Simulation summary

SevenNet-l3i5 (machine-learned potential) gives TaNb2C3 (#187) a shear modulus (VRH average) of 140.0 GPa, a Hill-averaged Young's modulus of 363.2 GPa, an elastic constant C11 of 456.3 GPa, an elastic constant C12 of 193.8 GPa, an elastic constant C13 of 170.8 GPa and an elastic constant C33 of 751.6 GPa.

optB88-vdW predicts that SrSn2As2 (#166) has a heat of formation of -0.60 eV/atom.

TASK predicts that ZnCd3STe3 (#156) has a directionally averaged hole effective mass (harmonic mean) of 0.343 m_e.

HSE predicts that Ca2ZrTiN4 (#99) has a calculated electronic band gap of 2.17 eV.

r²SCAN predicts that NbIr2Pt (#123) has a mass density of 18.53 g/cm^3, a mean nearest-neighbor separation of 2.761 Å, an average distance from Ir to its 12 nearest neighbors of 2.773 Å and an average distance from Pt to its 12 nearest neighbors of 2.773 Å.

optB86b-vdW predicts that NiPSe3 (#12) (biaxially strained by +3.6% in the (001) plane) (remark: not the ground state) has a DOS within ~0.2 eV of EF of 0.546 states/eV per atom, a spin polarisation near the Fermi level of 11.46 % and a max. atomic spin moment ms of 1.026 μ_B.

vdW-DF-C09 gives NbIrZn (#189) (remark: doubtful: it includes the strain energy of another functional's geometry) a heat of formation of -0.41 eV/atom.

r²SCAN predicts that Nb6Cu3Ag (Amm2) (-0.75% biaxial strain in the (010) plane) has an a of 4.654 Å, a b-axis length of 4.718 Å, a c lattice constant of 14.60 Å, a mass density of 8.864 g/cm^3, a mean nearest-neighbor separation of 2.715 Å and a shortest Ag nearest-neighbour distance of 2.641 Å.

SCAN predicts that Sr2Mg2SiGe (#99) (under uniaxial strain of -1.5% in the [110] direction) has a DOS within ~0.2 eV of EF of 0.052 states/eV per atom, an E(ε) − E(0) of 1.613 meV per atom and a uniaxial stress σ (positive in tension) of -1.340 GPa.

LDA gives Sr2SiO4 (#70) an average electron effective mass of 0.42 m_e.

r²SCAN gives LaMnGa (#129) (remark: not the ground state; doubtful; without LO-TO splitting) a highest phonon wavenumber at q = 0 (without LO–TO splitting) of 195 cm^-1.

GGA-PBEsol predicts that Cd8S6SeTe (#160) has a lowest q = 0 optical phonon frequency ν_opt (minus sign if imaginary) of 16.90 cm^-1.

r²SCAN gives baddeleyite-type TiO2 (#14) (+1.5% shear, axes [100] and [010]) an E(ε) − E(0) of 0.837 meV per atom and a shear stress component of 1.872 GPa.

GGA-PBEsol predicts that YRu2Ga2B (#123) has a lowest q = 0 optical phonon frequency ν_opt (minus sign if imaginary) of 76.95 cm^-1, a phonon-limited in-plane resistivity ρab at 300 K of 28.69 μΩ cm, a c-axis resistivity due to electron-phonon scattering at 300 K of 28.18 μΩ cm, a λep of 0.264 and an electron MFP at 300 K of 8.164 nm.

r²SCAN predicts that B3PAsSb (Imm2) has a lowest q = 0 optical phonon frequency ν_opt (minus sign if imaginary) of 144.4 cm^-1, an average lattice thermal conductivity at 300 K of 189.4 W/m·K and a κl,avg (300 K, no isotope scattering) of 234.1 W/m·K.

r²SCAN gives MoRu4Al3 (#123) an a of 4.255 Å, a c lattice constant of 6.028 Å, a mass density of 8.844 g/cm^3 and a mean nearest-neighbor separation of 2.605 Å.

DD-r2SCANH predicts that GeTe2 (#43) (+3% (001) biaxial strain, out-of-plane dimension fixed) has a calculated Eg^dir of 1.669 eV.

r²SCAN gives ordered Sc0.25Al0.75N (#160) (biaxially strained by -0.75% in the (0001) plane) an εs of 9.4. In experiments on Sc0.25Al0.75N (alloy, wurtzite, P63mc), the static permittivity is 22 (film, along c, 300 K, capacitance-voltage).

SCAN+rVV10 predicts that TiNbAl (#194) has a heat of formation of -0.37 eV/atom.

r²SCAN predicts that ZrS2 (#29) (remark: without LO-TO splitting) has a highest phonon wavenumber at q = 0 (without LO–TO splitting) of 375 cm^-1. Measurements on ZrS2 (1T trigonal, P-3m1) find a highest zone-centre phonon of 334 cm⁻¹ (300 K, micro-Raman spectroscopy).

r²SCAN predicts that FePbF6 (Fm-3m) has a magnetic moment per atom of 0.52 μ_B/atom.

HSE predicts that V3In (#223) has a lowest q = 0 optical phonon frequency ν_opt (minus sign if imaginary) of 61.49 cm^-1.

BLYP gives ScZrRhCu (#216) a calculated electronic band gap of 0.00 eV.

rev-vdW-DF2 gives CsNaLiTaS4 (#82) (P = 4 GPa) a volume of 24.6 Å³ per atom.

HSE gives Sr2Zn2BiSbF2 (#99) (remark: doubtful: the cell is unstable against strain in DFT) a bulk modulus of 47 GPa.

HSE gives LuSc3N4 (P4/mmm) (remark: doubtful: it includes the strain energy of another functional's geometry) a heat of formation of -2.04 eV/atom.

GFN1-xTB (tight binding) predicts that ordered AlP0.6As0.4 (#160) (biaxially strained by -1.2% in the (0001) plane) has an E(ε) − E(0) of 2.932 meV per atom and an average in-plane stress (σxx + σyy)/2 (tensile > 0) of -1.863 GPa.

vdW-DF-cx predicts that In2SrF4 (#139) has a heat of formation of -2.84 eV/atom.

GGA-PBEsol predicts that TiMo2Si2C5 (#160) (biaxially strained by +2% in the (0001) plane) has a lowest q = 0 optical phonon frequency ν_opt (minus sign if imaginary) of 63.62 cm^-1.

GGA-PBEsol predicts that Bi2TlO4F (#12) has a directionally averaged hole effective mass (harmonic mean) of 1.205 m_e.

r2SCAN+SOC gives BaSrTiSe4 (#11) a volume of 30.7 Å³ per atom.

r²SCAN predicts that Mg2ScZn (#99) has a calculated electronic band gap of 0.00 eV.